DFT results

Sn3MgCs2Se8 (P212121)
functional: optB88-vdW
volume: 33.7 Å³/atom
experiment: volume = 33.29 Å³/atom (293 K, diffraction)